DFT results

Y2Si4CN6 [P21/c] by DFT-r2SCAN -> computed smallest direct gap 3.63 eV
CuAlSnS₄ [Imma, #74], 300 K by DFT-r2SCAN -> grain-interior phonon thermal conductivity parallel to a at 100 nm grain size 3.4 W m⁻¹ K⁻¹, lattice contribution to the thermal conductivity along b within one grain of size 100 nm 3.2 W m⁻¹ K⁻¹, c-axis lattice thermal conductivity of a single 100 nm grain 2.7 W m⁻¹ K⁻¹
BiCuP₂Se₆ [R3̄, #148] by r2SCAN+rVV10 -> per-axis rms displacement of Bi atoms from equilibrium at 0 K 0.038 Å, per-axis rms displacement of Cu atoms from equilibrium at 0 K 0.058 Å, per-axis rms displacement of P atoms from equilibrium at 0 K 0.048 Å, per-axis rms displacement of Se atoms from equilibrium at 0 K 0.048 Å
β-Li₃PO₄ by DFT-r2SCAN -> formation energy from the elements -2.6 eV atom⁻¹ [experimental value: formation enthalpy = -2096 kJ/mol (powder, 298.15 K, evaluated thermochemical data)]
Cu₂ScInO₄ [P3̄m1, #164] by r2SCAN+SOC (remark: The undoped crystal's own electrons and holes change the coefficient by 10 μV/K or more up to 10¹⁹ per cm³ at 900 K, and the second set's often at heavier doping and lower temperature too. Those values hang on the gap, and on giving electrons and holes the same relaxation time. r2SCAN usually makes a gap too narrow. HSE06 gives these bands a gap of 2.10 eV) -> thermopower S (undoped, T = 600 K) -528 uV/K, thermopower S (undoped, T = 900 K) -333 uV/K
AgNiInF₆ [P3̄1c, #163] by r2SCAN+U -> vibrational free energy F_vib at T = 50 K 45 meV/atom, vibrational free energy F_vib at T = 100 K 42 meV/atom, vibrational free energy F_vib at T = 200 K 26 meV/atom, vibrational free energy F_vib at T = 298 K 2 meV/atom, vibrational free energy F_vib at T = 600 K -114 meV/atom, vibrational free energy F_vib at T = 1000 K -326 meV/atom
Mg₃CdSe₄ [P4̄3m, #215] by DFT-r2SCAN -> hole Fröhlich mass 1.3 m_0, electron Fröhlich mass 0.20 m_0
BaSrAg₂As₂ [P3̄m1, #164] by r2SCAN+rVV10 -> nearest-neighbour Ag–As distance 2.64 Å, nearest-neighbour Sr–Ag distance 3.31 Å, nearest-neighbour Ba–As distance 3.45 Å